Calculated properties

GeO₄Zr [Cmmm], pressure: 1.5 GPa
functional: GLLB-SC
calculated direct gap Eg,dir: 3.711 eV

Si₂Sn [P3m1]
functional: HSEsol
calculated direct gap Eg,dir: 0.623 eV

AlInO₆Sc₂ [R3]
functional: LAK
calculated direct gap Eg,dir: 4.699 eV

AlCu₂O₄Sc [P2/m]
functional: vdW-DF-C09
calculated direct gap Eg,dir: 2.184 eV

SSe₃W₂ [Cm], +3% biaxial strain parallel to (100), zero out-of-plane strain
functional: GW (G0W0@PBE)
calculated direct gap Eg,dir: 1.738 eV

Mo₂SeTe₃ [P3m1], +1.2% (0001) biaxial strain
functional: HSE06@PBE
calculated direct gap Eg,dir: 1.257 eV

AlInO₃ [R3c]
functional: DFT-LDA
calculated direct gap Eg,dir: 2.391 eV

Br₂Sn, 2D sheet
functional: HSE06 hybrid DFT
calculated direct gap Eg,dir: 3.470 eV

cubic perovskite PbSnO3 [Pm-3m]
functional: LDA+U
calculated direct gap Eg,dir: 2.307 eV
experimental value: PbSnO3 (Fd-3m): band gap = 2.8 eV (powder, UV-vis diffuse reflectance)

AlTaO4 [P21]
functional: DFT-LDA
calculated direct gap Eg,dir: 3.034 eV

Cu₂GaO₄Sc [P-3m1]
functional: PBE0
calculated direct gap Eg,dir: 3.876 eV

Ga₃InS₄ [P3m1], lattice fixed to that of InGa₃Se₄
functional: LAK
calculated direct gap Eg,dir: 1.399 eV

δ-Cl₂Zn, under uniaxial strain of -1.6% in the [010] direction
functional: DFT (PBEsol)
calculated direct gap Eg,dir: 4.006 eV

Ba₃In₂O₆ [I4/mmm], under uniaxial strain of +2.4% in the [001] direction
functional: DFT (PBEsol)
calculated direct gap Eg,dir: 1.558 eV

cotunnite-type H₂Mg
functional: GLLB-SC
calculated direct gap Eg,dir: 5.856 eV

BN [Fmm2], -3.6% (010) biaxial strain
functional: HSE06@PBE
calculated direct gap Eg,dir: 6.206 eV
experimental value: BN (hexagonal (layered), P63/mmc): smallest direct gap = 6.42 eV (film, 300 K, photocurrent excitation spectroscopy)

HfO₄Ti [Pmn2₁], pressure: 10 GPa
functional: DFT (PBE)
calculated direct gap Eg,dir: 2.250 eV

MoS₄W, 2D sheet
functional: HSE06@PBE
calculated direct gap Eg,dir: 2.376 eV

F₁₂GaNbRb₄ [P-3m1], lattice fixed to that of Rb₄GaVF₁₂
functional: HSE06 hybrid DFT
calculated direct gap Eg,dir: 5.188 eV

WSeTe [P-6m2], -0.5% biaxial strain in the (0001) plane
functional: r2SCAN meta-GGA
calculated direct gap Eg,dir: 0.727 eV

NbO₁₀Sb₂Ta [Pm]
functional: r2SCAN meta-GGA
calculated direct gap Eg,dir: 2.747 eV

trigonal Se [P3₂21]
functional: HSE06 hybrid DFT
calculated direct gap Eg,dir: 1.146 eV
experimental value: smallest direct gap = 1.95 eV (at an unstated temperature)

K2As2SnS6 [P-3]
functional: GW (G0W0@PBE)
calculated direct gap Eg,dir: 2.633 eV

SnCl4 [P2/c]
functional: HSE06 hybrid DFT
calculated direct gap Eg,dir: 3.642 eV